First-principles data

formula  symmetry  functional  total EPC strength  measured
Au3Pd  I4/mmm  linear response in PBEsol  0.11  -
L12 Au3Li  -  linear response in PBEsol  0.24  -
rhombohedral CaC6  -  linear response in r2SCAN  0.85  electron–phonon coupling constant = 0.71 (by McMillan's formula, McMillan formula)
GaZnTh  P-6m2  linear response in PBEsol  0.73  -
Ba2PdZn  Amm2  linear response in PBEsol  0.37  -
SnNb2Ta  P4_2/mmc  linear response in PBEsol  1.37  -
ZrCu3Se4  P-43m  linear response in PBEsol  0.38  -
BiNb6Ta  Pm-3  linear response in PBEsol  0.36  -
Zr2CO  R-3m  linear response in PBEsol  0.46  -
Zn5Pt4Ge3  P-42m  linear response in r2SCAN  0.93  -
AuSr2Ba  R-3m  linear response in PBEsol  0.36  -
hafnium monoboride  Cmcm  linear response in PBEsol  0.36  -
Tl3Sr  P6_3/mmc  linear response in PBEsol  0.92  -
CdBa2Li  Fm-3m  linear response in PBEsol  0.52  -
Ti2HfN3  P-3m1  linear response in PBEsol  0.65  -
GaPdSi  F-43m  linear response in PBEsol  0.66  -